DFT results

When ordered Mg₁.₅Zn₀.₅SnO₄ (space group #166) is calculated with DFT-HSE06, the calculated band gap is 3.09 eV.
When ScZr₃N₄ (space group #221) is calculated with HISS, the mean density of states in a window of roughly ±0.2 eV centred on EF is 0.199 states/eV per atom.
When TaWMoP3 (space group R3) is calculated with DFT-r2SCAN, the ρab (phonon-limited, 300 K) is 21.88 uOhm cm, the phonon resistivity ρph parallel to c at T = 300 K is 11.01 uOhm cm, the EPC constant λ is 0.347 and the electron mean free path (EMFP) at 300 K is 7.038 nm.
We ran DFT-PBEsol on NaInS₂ (space group #156) and found that its formation energy is -0.84 eV atom⁻¹.
We ran B1WC on Zn4S3Te (space group P-4m2) and found that its calculated band gap is 1.98 eV.
When Nb (Im-3m) is measured, the plasma energy is 7.21 eV (from infrared Drude fit, optical) and the product of resistivity and mean free path is 3.72 10⁻¹⁶ Ω m² (the material constant of Mayadas et al.). We ran vdW-DF2 on Nb and found that its mean density of states in a window of roughly ±0.2 eV centred on EF is 1.717 states/eV per atom, its avg. Fermi velocity vF is 5.031 10⁵ m/s, its directionally averaged bare plasma frequency is 8.623 eV and its mean ρ0 × λ over crystal directions is 4.104 10⁻¹⁶ Ω m².
When Mg2Al3GaO8 (space group Cm) is calculated with MACE-MPA-0 (machine-learned potential), the volume per atom is 9.0 Å3/atom.
When SrGaScS₄ (space group #125) is calculated with DFT-r2SCAN, the lowest ω_opt(Γ) (< 0 if imaginary) is 48.82 cm-1, the average high-frequency dielectric constant is 4.917, the n∞ (orientational average) is 2.217 and the birefringence n∥ − n⊥ relative to the optic axis is 0.192.
We ran MACE-MPA-0 (machine-learned potential) on PbPdPt2O6 (space group Cmmm) and found that its Voigt–Reuss–Hill shear modulus is 50.29 GPa, its isotropic Young's modulus in the Voigt–Reuss–Hill (VRH) scheme is 136.2 GPa, its ν (Hill average) is 0.354, its vL (polycrystal) is 4.641 km s⁻¹, its transverse sound velocity vt of the polycrystalline aggregate is 2.208 km s⁻¹ and its Debye temperature from elastic constants is 315.5 K.
We ran AM05 on BaFeRhP₂ (space group #119) and found that its mean density of states in a window of roughly ±0.2 eV centred on EF is 0.455 states/eV per atom.
We ran MACE-MPA-0 (machine-learned potential) on Mo3Mn3Ir3Si2Ge (space group Imm2) and found that its formation energy is -0.33 eV atom⁻¹.
As measured, unstrained MgO (Fm-3m) has a volume of 9.31 Å³/atom (296 K, diffraction). We ran MACE-MPA-0 (machine-learned potential) on h-MgO (space group P63/mmc) (+1.5% biaxial strain in the (11-20) plane) and found that its volume per atom is 11.4 Å3/atom.
We ran HISS on NiAs-type TiSe (space group #194) ((112̄0) in-plane biaxial strain of -2%) (remark: doubtful: the reference from which the result counts may be unsound) and found that its energy relative to the unstrained structure is 4.135 meV atom⁻¹.
When Ti₅VNiPd (space group #25) is calculated with PET-OMat-S (machine-learned potential) (remark: without LO-TO splitting), the top zone-centre optical mode is 306 cm-1.
We ran DFT-PBEsol on Nb₂Ni₃RhAl₆ (space group #107) and found that its lowest ω_opt(Γ) (< 0 if imaginary) is 124.6 cm-1.
When full-Heusler FeCo₂Ge is calculated with r²SCAN+rVV10, the volume per atom is 11.5 Å3/atom.
When CsPdO₆I (space group #149) is calculated with MACE-MPA-0+D3(BJ) (machine-learned potential), the bulk modulus B0 is 37 GPa.
We ran PET-OMat-S (machine-learned potential) on HfIrGe2 (space group P4/nmm) and found that its Voigt–Reuss–Hill shear modulus is 65.53 GPa, its isotropic Young's modulus in the Voigt–Reuss–Hill (VRH) scheme is 168.4 GPa, its elastic tensor component C11 is 204.7 GPa, its elastic tensor component C12 is 107.9 GPa, its elastic tensor component C13 is 81.27 GPa and its elastic tensor component C33 is 222.2 GPa.
In experiments on GaSb (phase not stated), the band gap is 0.7 eV (direct, Γ15v-Γ1c transition). We ran HSEsol on GaSb (space group #205) and found that its calculated band gap is 0.00 eV.
When ZrRhPtAu (space group Pmmm) is calculated with DFT (LDA), the calculated band gap is 0.00 eV.
When ordered Zr₂Si₀.₅Sn₀.₅ (space group #97) is calculated with DFT-PBEsol, the formation energy is -0.64 eV atom⁻¹.
Experiment gives unstrained SnO2 (rutile (cassiterite), P42/mnm) a highest zone-centre phonon of 773 cm⁻¹ (Raman). When rutile SnO₂ ((110) in-plane biaxial strain of -3%) is calculated with DFT-PBEsol (remark: without LO-TO splitting), the top zone-centre optical mode is 809 cm-1.
We ran v2-sregTM on LaAuS2 (space group C2/m) (remark: doubtful) and found that its hole effective mass mh* harmonically averaged over directions is 1.064 mₑ.
We ran TPSS on 3R-CuInO₂ ([112̄0] axis strained uniaxially by +1.5%) and found that its calculated direct band gap is 0.859 eV.
When ordered Na₀.₇₅Li₀.₂₅Cl₀.₇₅Br₀.₂₅ (space group #123) is calculated with DFT-PBEsol, the volume per atom is 21.8 Å3/atom.
When VPtGa (space group #189) is calculated with DFT-r2SCAN (remark: doubtful), the volume per atom is 14.5 Å3/atom.
We ran LC-ωPBE on In2Al2AsBi3 (space group P3m1) (on the lattice of In2Al2AsSb3) and found that its calculated band gap is 4.02 eV.
We ran DFT-PBEsol on WAlO₄ (space group #12) ((001) in-plane biaxial strain of +1%) and found that its energy relative to the unstrained structure is 2.514 meV atom⁻¹ and its mean in-plane stress (negative in compression) is 3.998 GPa.
When Mg₆TiO₈ (space group #225) ([001] axis strained uniaxially by -1.5%) is calculated with DFT-r2SCAN, the energy relative to the unstrained structure is 1.587 meV atom⁻¹ and the uniaxial stress (tension positive) is -3.466 GPa.
We ran SCAN on Ta3Ga (space group Pm-3n) and found that its formation energy is -0.15 eV atom⁻¹.
When Ca₆ZrSe₈ (space group #225) (at a pressure of 4 GPa) is calculated with WC, the calculated direct band gap is 1.413 eV.
When Tl₃GaP₄ (space group #6) is calculated with DFT-PBEsol, the volume per atom is 25.2 Å3/atom.